Simulation summary

compound	space group	case	measured	functional	result
Ba(C6H4O2N)(NO3)	P-1	-	-	derived from diffusion Monte Carlo on cohesion (with LDA's fixed nodes) and from the RPA on formation and cohesion (on r2SCAN's orbitals)	shortfall of the RPA's cohesive energy 0.26 eV per atom
Sc3Ni2Si3	Cmcm	-	volume = 15.80 Å³/atom (diffraction)	r²SCAN	volume 15.6 Å³/atom
NiGa2	I4/mmm	-	-	r2SCAN+rVV10	density 7.48 g/cm³; energy above competing phases 32 meV/atom; cohesive energy 3.99 eV/atom; states at Fermi level 0.36 per eV per atom
half-Heusler MgPtSb	F-43m	-	-	the relaxation of a second structure type (r2SCAN)	calculated change of the functional's gap to the ZrBeSi-type form 0.00 eV; change of volume to the ZrBeSi-type form -5.7 %
Ti2V2O7	P-1	-	-	r2SCAN+U	largest atomic moment 1.46 μB; magnetisation 0.00 T; lead of parallel spins over the best other order -34 meV per magnetic atom
Sc5Zr3N8	R-3m	-	-	r²SCAN	density 5.45 g/cm³; energy above competing phases 3 meV/atom; cohesive energy 6.85 eV/atom; states at Fermi level 0.21 per eV per atom
Li2SiS3	Cmc2_1	element: Li, temperature: 700, vacancies: 0	-	PET-MAD, by classical dynamics	activation energy of Li's diffusion in the perfect crystal, in dynamics under a universal potential 1.23 eV
ZnGaAlS4	I-4	-	-	r²SCAN	shear modulus 31 GPa; Young's modulus 78 GPa
Li2Mn3Si2O8	P1	-	-	r2SCAN+U	calculated least direct gap 2.94 eV
In2GeTe	I-42d	-	-	AFQMC on cohesion (against r2SCAN+rVV10)	correction by AFQMC to the cohesive energy -0.08 eV per atom
YMnGe2	Pbam	-	-	r²SCAN	energy of formation -0.59 eV/atom
Li7Nb12O24	P-1	-	-	r²SCAN	volume 10.9 Å³/atom